First-principles data

Task: estimate the r²SCAN+rVV10 result for MgSnSeTe (space group P-6m2, no. 187) (pressurized to 1 GPa).
Answer: near-Fermi-level density of states (DOS, window half-width ≈ 0.2 eV) 0.507 states/eV per atom

Task: estimate the LDA result for MgGeN2 (space group R3m).
Answer: V/N 11.6 Å^3/atom

Task: estimate the r²SCAN+rVV10 result for MoAl2 (space group I41/amd, no. 141) (remark: doubtful: the average over energy may be far from the value at the Fermi level itself, and can even change the other way).
Answer: near-Fermi-level density of states (DOS, window half-width ≈ 0.4 eV) 0.698 states/eV per atom

Q: What does GFN1-xTB (tight binding) give for GeSi3C3Sn (space group P3m1) (at 12 GPa)?
A: The V/N is 13.1 Å^3/atom.

Q: What does PBE0@PBE give for Ga2InP2As (space group Imm2, no. 44) (-2.4% [100] uniaxial strain)?
A: The calculated bandgap energy is 2.08 eV.

Task: estimate the WC result for TaVO5 (space group I4mm, no. 107).
Answer: V/N 17.0 Å^3/atom
Measurements on TaVO5 (Pnma) find a volume of 16.19 Å³/atom (diffraction).

Q: What does r²SCAN+rVV10 give for GeSSe (space group P3m1, no. 156)?
A: The near-Fermi-level density of states (DOS, window half-width ≈ 0.2 eV) is 0.164 states/eV per atom.

Task: estimate the r²SCAN result for PbMg2SeTe2 (space group Imm2, no. 44).
Answer: calculated smallest direct gap 1.943 eV

Task: estimate the revPBE result for tetragonal Pt2Si ((001) biaxial strain, ε = +1%).
Answer: calculated bandgap energy 0.00 eV

Q: What does optB88-vdW give for SnCdO2 (space group P4mm, no. 99)?
A: The V/N is 17.3 Å^3/atom.

Q: What does PBE give for TiHfCN (space group P4/mmm, no. 123)?
A: The lowest optical phonon frequency at Γ (imaginary shown as negative) is 217.2 cm-1.

Q: What does r²SCAN give for AgMnTi2F11 (space group C2/m, no. 12)?
A: The magnetic moment per atom is 0.33 Bohr magnetons per atom.